Computed values

rhombohedral H₆FeO₃F₃ in R3m, rhombohedral; DFT-r2SCAN (remark: not the ground state; doubtful: it includes the strain energy of another functional's geometry); E_f: -1.54 eV atom⁻¹
monoclinic Ca₂Pd₂Sn₃Pb in Cm, monoclinic; PET-OMat-S (machine-learned potential); K_0: 52 GPa
hexagonal Ru₇Pt in P-6m2, hexagonal; r2SCAN+rVV10; calculated band gap E_g: 0.00 eV
orthorhombic FePd₄Au in Pmmm, orthorhombic, spins up-down-up-down; DFT (LDA); magnetic moment: 0.00 μB per atom
tetragonal Sc₂PdGa₂ in P4/mbm, tetragonal; DFT-PBEsol; lowest optical-branch frequency at the BZ center (negative for an imaginary mode): 80.74 cm-1
orthorhombic Sr₄As₂ClBr in Cmmm, orthorhombic, P2/m order with 62% unlike pairs; PET-MAD-S 1.6+D3(BJ) (machine-learned potential); cell volume per atom: 30.4 Å3/atom
monoclinic FeNbO4 in P2/c, -1% biaxial strain in the (001) plane; DFT-r2SCAN; cell volume per atom: 10.8 Å3/atom; vs experiment: unstrained FeNbO4 (P2/c): volume 10.82 Å³/atom (diffraction)
Ag3Te6BrCl2 in P1, at 1.5 GPa; DFT (LDA) (remark: doubtful: the average over energy may be far from the value at the Fermi level itself, and can even change the other way); electronic density of states near the Fermi level (within about 0.4 eV): 0.252 states/eV per atom
monoclinic Cs₂RbTl₃I₆ in C2/m, monoclinic, -1.2% biaxial strain in the (001) plane; PET-OMat-S (machine-learned potential); strain energy: 0.582 meV/atom; average in-plane stress (tensile positive): -0.146 GPa
RbKSe5 in Cm; vdW-DF-C09; calculated minimum direct band gap: 0.735 eV
rhombohedral Bi₂TeI in R-3m, rhombohedral; DFT-HSE06 (remark: doubtful); calculated band gap E_g: 0.22 eV
tetragonal MnCoZn₂ in P4/mmm, tetragonal; DFT-PBEsol; cell volume per atom: 12.2 Å3/atom
tetragonal TiW₂Al₂ in P4/mbm, tetragonal; MS-B86bl; E_f: -0.01 eV atom⁻¹
1T-PtSe₂ in P-3m1, trigonal, +1% uniaxial strain along [11-20]; r2SCAN+D3(BJ); lattice constant a: 3.736 angstrom; c-axis lattice parameter: 5.154 angstrom; density ρ: 9.354 g/cm³; average nearest-neighbor distance: 2.513 angstrom; minimum first-shell distance around Se: 2.513 angstrom; longest center-to-vertex distance in the Se coordination polyhedron: 2.520 angstrom; vs experiment: unstrained PtSe2 (1T, P-3m1): a = 3.728, c = 5.081 Å; unstrained PtSe2 (P-3m1): density 9.53 g/cm³
tetragonal WRh₄ in I4/m, tetragonal; SevenNet-l3i5 (machine-learned potential); cell volume per atom: 14.5 Å3/atom
tetragonal RbMg₄Sb₃ in P4/mmm, tetragonal, +1% uniaxial strain along [001], other dimensions held; DFT-PBEsol; calculated band gap E_g: 0.76 eV
elpasolite Cs₂KGaF₆; PET-OMat-S (machine-learned potential); isotropic shear modulus μ (Hill approximation): 16.39 GPa; E_Hill: 41.96 GPa; elastic constant C11: 58.62 GPa; elastic constant C12: 18.43 GPa; elastic constant C44: 14.29 GPa; Voigt-Reuss-Hill Poisson ratio ν_VRH: 0.280
cubic Mg₂NiCu in Fm-3m, cubic; HSE12s; cell volume per atom: 14.8 Å3/atom
monoclinic Al₃TeSe₂ in C2/m, monoclinic; rev-vdW-DF2; cell volume per atom: 27.5 Å3/atom
Fe6IrAl in R-3m; PET-OMat-S (machine-learned potential); K_0: 150 GPa
cubic HfScIr₂ in Fm-3m, cubic; OFR2; electronic density of states near the Fermi level (within about 0.2 eV): 0.769 states/eV per atom; ⟨v_F⟩: 4.944 10⁵ m/s
tetragonal Mn₂IrRh₂PtAl₂ in I-4, tetragonal; DFT-r2SCAN; calculated band gap E_g: 0.00 eV
tetragonal Sr₂RhCdN in P4/mmm, tetragonal, +2% uniaxial strain along [001], other dimensions held; MN15-L; electronic density of states near the Fermi level (within about 0.2 eV): 0.434 states/eV per atom
tetragonal W₃FeCo₄ in I4/mmm, tetragonal; PBEsol+DMFT; maximum PM-phase persistent d-shell moment: 1.100 μ_B; maximum short-time (τ = 0) d-shell moment: 2.028 μ_B; mass enhancement m*/m: 1.836
Mg2Zn3Se5 in Imm2; SCAN (remark: doubtful: it includes the strain energy of another functional's geometry); E_f: -1.03 eV atom⁻¹
rhombohedral In₃Ga₄P₃As₄ in R3m, rhombohedral; DFT-r2SCAN; E_f: -0.39 eV atom⁻¹
tetragonal Sc₅Ag₄Sn in P4/mmm, tetragonal; DFT-HSE06; calculated band gap E_g: 0.00 eV
trigonal Rb₃Cs₃Cd₆AsP₅ in P31m, trigonal; DFT-HSE06; calculated minimum direct band gap: 0.856 eV
orthorhombic Ba₂SnO₄ in Fddd, orthorhombic; DFT-HSE06; electron band mass: 0.42 m_e
delafossite ScAgO2 in R-3m; DFT (LDA); cell volume per atom: 13.2 Å3/atom
trigonal V₃Ti₂Se₇Te₃ in P3m1, trigonal; rev-vdW-DF2; magnetic moment: 0.17 μB per atom
cubic TiMnFeGa in P-43m, cubic; MACE-MPA-0 (machine-learned potential) (remark: without LO-TO splitting); highest optical phonon frequency at Γ: 273 cm-1